{"compound": "In₃Ga₄Sb₃As₄", "space_group": "R3m", "method": "SevenNet-0 (machine-learned potential)", "cell volume per atom [A^3/atom]": 28.9}
{"compound": "TiVCr₂N₄", "space_group": "Pmmm", "system": "P = 6 GPa", "method": "r2SCAN", "cell volume per atom [A^3/atom]": 9.0}
{"compound": "Mn₂AlB₂ MAB phase", "system": "(100) plane strained biaxially by +1.2%", "measured": "unstrained Mn2AlB2 (Cmmm): volume = 9.35 Å³/atom (diffraction)", "method": "SevenNet-0 (machine-learned potential)", "cell volume per atom [A^3/atom]": 9.2}
{"compound": "W₂ReSSe₅", "space_group": "Cm", "system": "(001) plane strained biaxially by -1.5%", "method": "r2SCAN+D3(BJ)", "cell volume per atom [A^3/atom]": 19.6}
{"compound": "1T-NbSe₂", "space_group": "P3̄m1", "measured": "NbSe2 (P-6m2): volume = 22.24 Å³/atom (diffraction)", "method": "r2SCAN+D3(BJ)", "cell volume per atom [A^3/atom]": 21.9}
{"compound": "BaCu₂Si", "space_group": "Pmmn", "method": "r2SCAN", "cell volume per atom [A^3/atom]": 21.1}
{"compound": "inverse Heusler Ti2FeGa", "space_group": "F-43m", "system": "-1.2% uniaxial strain along [111]", "method": "PBEsol", "cell volume per atom [A^3/atom]": 13.4}
{"compound": "CsTlAg₂Br₄", "space_group": "I222", "method": "LDA", "cell volume per atom [A^3/atom]": 29.7}
{"compound": "MnFeCo₁₆", "space_group": "C2/m", "method": "MACE-MPA-0 (machine-learned potential)", "cell volume per atom [A^3/atom]": 11.1}
{"compound": "Sn₆Ge₅Si₅", "space_group": "P3m1", "system": "(0001) plane strained biaxially by -1%", "method": "r2SCAN", "cell volume per atom [A^3/atom]": 25.8}
{"compound": "RbYSe₂", "space_group": "R3̄m", "method": "r2SCAN", "cell volume per atom [A^3/atom]": 30.7}
{"compound": "FeBi₂F₈", "space_group": "C2/m", "system": "(001) plane strained biaxially by +1.5%", "method": "PBEsol", "cell volume per atom [A^3/atom]": 14.6}